Fe₂Sr₃O₅ (space group Immm, #71) / r2SCAN+U+rVV10 / ρ_calc: 5.25 g/cc / E_hull (compound itself excluded from the hull): 13 meV/atom
ReKCl₅ (space group C2/c, #15) / DFT-r2SCAN / ρ_calc: 3.29 g/cc / E_hull (compound itself excluded from the hull): 89 meV/atom / cohesive energy Ec: 3.35 eV per atom
LuNiSn (space group Pnma) / DFT-r2SCAN / modulus of rigidity (G): 47 GPa / modulus of elasticity: 122 GPa
Rb₂N₃I (space group P4/mbm, #127) / rev-vdW-DF2 / heat of formation: -0.66 eV per atom
InRh₂Y₂ (space group P4/mbm, #127) / DFT-r2SCAN / ρ_calc: 7.85 g/cc / E_hull (compound itself excluded from the hull): 40 meV/atom / cohesive energy Ec: 5.11 eV per atom / density of states at the Fermi level: 0.54 per eV per atom
Fe₃Sr₂Ba₃O₁₂ (space group C2/m, #12) / the learned potential PET-OMATPES, at its own relaxed structure and not DFT's / volume after relaxation with a machine learning potential: 15.08 Å3/atom / E_f (MLIP energies, MLIP-relaxed geometries): -2.210 eV per atom / energy relative to competing phases from a machine-learning potential at its own optimized geometries: 121 meV/atom
TcFeK₂O₆ (space group Fm-3m, #225) / r2SCAN+U / atomic volume: 12.0 Å3/atom
FeBeF₄ (space group I-4, #82) / r2SCAN+U (remark: the magnetic order is undecided) / net magnetic moment μ: 0.67 Bohr magnetons per atom
MnNaP (space group Pnma, #62) / r2SCAN+rVV10 / heat of formation: -0.62 eV per atom
Re₃WN₄Cl₈ (space group C2, #5) / r2SCAN+U+rVV10 / ρ_calc: 5.76 g/cc / E_hull (compound itself excluded from the hull): 167 meV/atom
TlPt2Se3 (space group P-3m1) / HSE06+D3 / theoretical electronic band gap: 0.00 eV
half-Heusler HfIrSb (space group F-43m) / rev-vdW-DF2 / atomic volume: 20.9 Å3/atom
Rh₂MnSc (space group Fm-3m, #225) / DFT-PBE / ρ_calc: 8.25 g/cc / E_hull (compound itself excluded from the hull): 37 meV/atom / cohesive energy Ec: 5.46 eV per atom / density of states at the Fermi level: 0.57 per eV per atom
In2TaNb2S6 (space group R32) / r2SCAN+rVV10 / atomic volume: 21.6 Å3/atom
BiYRb₂S₄ (space group P2/m, #10) / r2SCAN+rVV10 / net magnetic moment μ: 0.00 Bohr magnetons per atom
CaF2-type Ga₂Pt / DFT-r2SCAN / atomic volume: 17.4 Å3/atom [observed: volume = 17.21 Å³/atom (diffraction)]
CrVO3(OH) (space group Pm) / r2SCAN+U+rVV10 fit to orders, mean field / mean-field Curie temperature from energy mapping: 211 K
BaSnS₂O₈ (space group I-4, #82) / DFT-PBE / ρ_calc: 4.35 g/cc / E_hull (compound itself excluded from the hull): 66 meV/atom / cohesive energy Ec: 4.74 eV per atom
LiLa2VO6 (space group C2) / DFT-r2SCAN / heat of formation: -3.21 eV per atom
ZrSrBaO₄ (space group Aem2, #39) / DFT-r2SCAN / ρ_calc: 5.56 g/cc / cohesive energy Ec: 6.36 eV per atom
IrBiS (space group P2₁3, #198) / DFT-PBE / heat of formation: -0.24 eV per atom
LaSbAs (space group P4/nmm, #129) / r2SCAN+rVV10 / heat of formation: -1.04 eV per atom
Nb₂NiSr₃O₉ (space group P-3m1, #164) / r2SCAN+U / atomic volume: 12.8 Å3/atom
NO₂Cl (space group P2₁2₁2₁, #19), element: Cl / r2SCAN+D4 / Vzz(Cl): 42.50 10²¹ V/m² / ηQ(Cl): 0.15 / CQ(³⁵Cl): 83.95 MHz / ³⁵Cl NQR frequency: 42.14 MHz